First-principles data

Compound	Space group	Case	expt.	Functional	Remark	Result
trigonal cadmium(II) oxide	P3m1, #156	In replacing Cd (site 2 of 6), sublattice concentration 1/24	-	r2SCAN+D3(BJ)	doubtful	ΔE_sub -1.36 eV
tetragonal Mg2Rh2Si	P4/mbm, #127	-	-	MACE-MPA-0 (machine-learned potential)	-	C44 39.36 GPa; highest Gamma-point phonon wavenumber of the calculated cell 358.4 cm-1; Poisson's ratio (Voigt–Reuss–Hill average) 0.345; v_L (polycrystal) 5.263 km/s; S-wave velocity of the polycrystalline material 2.563 km/s; θ_D from the mean sound velocity 339.5 K
orthorhombic Pb5S2Se3	Immm, #71	-	-	r2SCAN+SOC	-	ΔH_f -0.57 eV per atom
tetragonal TiRhCu	I4mm, #107	(1 1 0)-oriented surface, film 4.4 angstroms in thickness	-	HSE	doubtful: it includes the strain energy of another functional's geometry	γ_surf 1.94 J/m²
orthorhombic ZrTi2VN4	F222, #22	neutral vanadium vacancy, 32-atom host supercell	-	GGA-PBEsol	-	density of states within about 0.4 eV of the Fermi energy 0.447 states/eV per atom; spin polarization ratio near the Fermi energy -2.68 %; net spin magnetisation per cell 0.340 μB; maximum local spin moment 1.008 μB
tetragonal YCu2Si2	I4/mmm, #139	(1 0 0)-oriented surface, film 7.9 angstroms in thickness	-	GGA-PBEsol	-	WF 4.22 eV
trigonal TlGeVCl6	P312, #149	-	-	DFT-LDA	doubtful: it includes the strain energy of another functional's geometry	ΔH_f -1.21 eV per atom
L21 MnCo2Ge	-	-	-	PBEsol+DMFT	-	largest paramagnetic-state d-shell local moment at long times 3.401 μB; max. d-shell μ_inst 3.581 μB
AgIn4	I4/m	(110) surface, 14.6 Å film	-	GGA-PBEsol	doubtful: the cells may differ in a second way, such as a distortion that only some of them made, so their differences needn't come from the stated change	WF 4.05 eV
monoclinic CdZn3S2Te2	Pm, #6	neutral antisite Te on the Cd sublattice, relative to the pure elements, supercell of 32 atoms	-	GAM	doubtful: it includes the strain energy of another functional's geometry	energy of formation 2.50 eV
beta-indium monoselenide	P6_3/mmc, #194	W replacing Se, sublattice concentration 1/16	InSe (P63/mmc): band gap = 1.34 eV (as the energy of the lowest free exciton, at 17 K, by optical absorption, on a single crystal)	r2SCAN0	doubtful	calculated widest DOS gap near the Fermi level E_F 0.451 eV; calculated energy gap between occupied and unoccupied states 0.451 eV
tetragonal HfNbAu	P4/nmm, #129	Ta replacing Hf, sublattice concentration 1/8	-	r²SCAN	-	density of states within about 0.4 eV of the Fermi energy 0.744 states/eV per atom
stannite Cu2CdSiTe4	-	Bi replacing Cd, sublattice concentration 1/4	-	DFT-LDA	doubtful	net spin magnetisation per cell 0.239 μB; maximum local spin moment 0.115 μB
rhombohedral Co3PdNi	R3m, #160	Fe replacing Co (next to 9 Co and 3 Ni), 16.7% Fe doping	-	GGA-PBEsol	-	lattice constant a 2.546 Å; c 30.72 Å; doped-site bond distance d_avg, averaged over the 12 nearest neighbours 2.511 Å; change in cell volume per atom 0.639 %
tetragonal Ti3VFe4	P4/mmm, #123	(1 1 0)-oriented surface, film 8.2 angstroms in thickness	-	r²SCAN	doubtful	density of states within about 0.2 eV of the Fermi energy 0.751 states/eV per atom; spin polarization ratio near the Fermi energy -34.97 %; maximum local spin moment 2.030 μB
monoclinic Au4Sn2Bi3	C2/m, #12	(1 1 0)-oriented surface, film 7.9 angstroms in thickness	-	HSE	-	WF 4.34 eV